First-principles data

formula, space group, case, expt., method, remark, volume per atom [Å³ per atom]
Sr₂SbTaO₆, No. 12, at 6 GPa, -, PET-OMAD-S (machine-learned potential), -, 14
BaCaSeTe, No. 10, Pm order with 67% unlike pairs, -, HSE, -, 35
La4Si2O, I4/mmm, -, -, r²SCAN, -, 27
Rb₂GeSe₂O₈, No. 166, -, -, HSE, -, 16
In₄NP₂Sb, No. 156, -, -, PET-OMat-S (machine-learned potential), -, 26
Au3TeSe3Br, R3m, -, -, GGA-PBEsol, doubtful: it relaxed to a cell whose proportions differ from the given one's by over 8%, 26
Heusler TiCo₂Sn, No. 225, -, volume = 14.02 Å³/atom (diffraction), GGA-PBEsol, -, 14
Nb₂AlN, No. 194, -, -, GGA-PBEsol, -, 14
CuO, No. 160, -, CuO (C2/c): volume = 10.13 Å³/atom (diffraction), PET-OMat-S (machine-learned potential), -, 12
MoPd, No. 51, +4.5% biaxial strain in the (100) plane, -, r²SCAN, -, 16
CaTiNb₂O₈, No. 119, -, -, HSE, -, 13
C₁₀H₈Cl₂F₂N₂Pt, No. 2, -, "volume = 11.95 Å³/atom (150 K, diffraction)", rVV10, -, 12
VCu3, P63/mmc, -, -, SOGGA11, not the ground state, 13
V₃Te₂Se₄, No. 8, -2% uniaxial strain along [010], -, r2SCAN+D3(BJ), -, 21
Ca₃MgC₆, No. 6, -, -, GGA-PBEsol, -, 15
Sn₅STe₄, No. 166, +1% biaxial strain in the (10-10) plane, -, GAM, -, 36